rhombohedral sodium metaphosphate (R-3c, rhombohedral) / DFT-LDA / electron effective mass 1.06 electron masses
triclinic Al6Co2Mo3 (P-1, triclinic) / GGA-PBE / formation energy -0.1 eV per atom
cubic lanthanum aluminate (Pm-3m, cubic), -2% equibiaxial strain in (111) / HSE03 / calculated band gap 4.6 eV; vs measured: unstrained LaAlO3 (perovskite): band gap 5.6 eV (d-state bandgap)
CaSrHf2O6 (Pmm2) / GGA-PBE / lowest optical phonon at the zone centre (negative if imaginary) 65.82 cm⁻¹
orthorhombic NbTaP2 (Pmm2, orthorhombic) / rev-vdW-DF2 (remark: doubtful) / mean Fermi velocity 3.174 10⁵ m/s
hexagonal strontium manganite (P6_3/mmc, hexagonal), NM calculation / GGA-PBE / volume 12 Å³ per atom
trigonal NiAuSb2 (P-3m1, trigonal) / r2SCAN meta-GGA / density of states within about 0.2 eV of the Fermi level 0.413 states/eV per atom / mean Fermi velocity 7.087 10⁵ m/s
tetragonal PbTiO3 (P4mm), -1.5% uniaxial strain along [100] / GGA-PBE / lowest optical phonon at the zone centre (negative if imaginary) 93.29 cm⁻¹
4H-silicon carbide, initial structure: P63mc, variant 1 / GGA-PBE (remark: doubtful: it includes the strain energy of another functional's geometry) / formation energy -0.2 eV per atom; vs measured: formation enthalpy -66.6 kJ/mol (4H)
orthorhombic NbTaN2 (Pmma, orthorhombic) / GGA-PBEsol / density of states within about 0.2 eV of the Fermi level 0.187 states/eV per atom / shear modulus (Hill average) 221.8 GPa / Young's modulus (Hill average) 550.2 GPa / Poisson's ratio (Hill average) 0.240 / longitudinal speed of sound in a polycrystal 7.351 km/s / transverse speed of sound in a polycrystal 4.297 km/s
trigonal AlGa2P2Sb (P3m1, trigonal) / GGA-PBE (remark: doubtful) / Vickers hardness (empirical estimate) 5.470 GPa
rutile ZnF2 (P42/mnm) / rSCAN / calculated band gap 4.2 eV; vs measured: band gap 7.0 eV
In2GaP3 (Imm2) / GGA-PBEsol / electron effective mass 0.07 electron masses
orthorhombic Sn2InAu2Pd3 (Pmm2, orthorhombic) / r2SCAN meta-GGA / density of states within about 0.2 eV of the Fermi level 0.322 states/eV per atom
monoclinic AlGaIn2P4 (Cm, monoclinic) / GGA-PBEsol / calculated smallest direct gap 1.193 eV
monoclinic AlGa2InSb4 (Pm, monoclinic) / PET-OMAD-S (machine-learned potential) / lowest optical phonon at the zone centre (negative if imaginary) 35.06 cm⁻¹
BaSrCoNiO5 (Pmmm), at 2 GPa / DFT-LDA / calculated band gap 0.0 eV
2H-WSSe / TPSS (remark: doubtful: it includes the strain energy of another functional's geometry) / formation energy -0.7 eV per atom
orthorhombic Al2WTi (Pmmm, orthorhombic) / EAM (force field) / lowest optical phonon at the zone centre (negative if imaginary) -33.29 cm⁻¹
SnI2, sheet / PBE+D3 / calculated band gap 2.1 eV
hexagonal Mo2ZrN3 (P6_322, hexagonal), +2.4% equibiaxial strain in (11-20) / PET-OMat-S (machine-learned potential) / energy relative to the unstrained cell 19.60 meV/atom / mean in-plane stress, positive in tension 11.32 GPa
monoclinic Na2H2SbI (Pm, monoclinic) / GGA-PBE / density 3.432 g/cm³ / mean distance to the nearest neighbour 2.294 Å / lattice constant a 5.074 Å / lattice constant b 4.167 Å / lattice constant c 6.854 Å / β of the conventional cell 97.92 °
tetragonal barium indium tantalate (P4/mmm, tetragonal), -1.5% equibiaxial strain in (110) / PET-OMat-S (machine-learned potential) / energy relative to the unstrained cell 5.472 meV/atom / mean in-plane stress, positive in tension -4.020 GPa
orthorhombic strontium chloride (Pnnm, orthorhombic) / GGA-PBEsol / density 2.699 g/cm³ / mean distance to the nearest neighbour 2.868 Å / lattice constant a 6.614 Å / lattice constant b 6.647 Å / lattice constant c 4.436 Å / mean distance from the Sr site to its 6 nearest neighbours 2.871 Å; vs measured: SrCl2 (cubic, Fm-3m): density 3.05 g/cm³
hexagonal SnGe (P6_3/mmc, hexagonal) / LAK (remark: doubtful: it includes the strain energy of another functional's geometry) / formation energy 0.5 eV per atom
hexagonal MoWS4 (P-6m2, hexagonal), -2% equibiaxial strain in (0001) / PBE+D3(BJ) / energy relative to the unstrained cell 13.39 meV/atom / mean in-plane stress, positive in tension -6.238 GPa
trigonal Hg2SeTe (P3m1, trigonal) / SevenNet-0 (machine-learned potential) / elastic constant C44 6.81 GPa / Poisson's ratio (Hill average) 0.415 / longitudinal speed of sound in a polycrystal 2.461 km/s / transverse speed of sound in a polycrystal 0.937 km/s / elastic Debye temperature 97.70 K
rhombohedral Cd2SSe (R-3m, rhombohedral) / LAK (remark: doubtful: it includes the strain energy of another functional's geometry) / formation energy -0.7 eV per atom
Na (Im-3m) / GGA-PBE / density of states within about 0.2 eV of the Fermi level 0.462 states/eV per atom / mean Fermi velocity 10.68 10⁵ m/s / shear modulus (Hill average) 2.70 GPa / Young's modulus (Hill average) 7.26 GPa / elastic constant C11 8.68 GPa / elastic constant C12 7.31 GPa; vs measured: shear modulus 2.53 GPa, Young's modulus 6.8 GPa (bcc), C11 7 GPa (single crystal, 300 K), C12 6.22 GPa (single crystal, 299 K, low reliability)
β-lead fluoride / GGA-PBE / volume 18 Å³ per atom; vs measured: volume 18.02 Å³/atom (diffraction)
hcp Cu (P63/mmc), -1% biaxial strain in the (0001) plane / EAM (force field) / lowest optical phonon at the zone centre (negative if imaginary) 109.3 cm⁻¹
orthorhombic NiPtV (Imm2, orthorhombic) / GGA-PBE / volume 13 Å³ per atom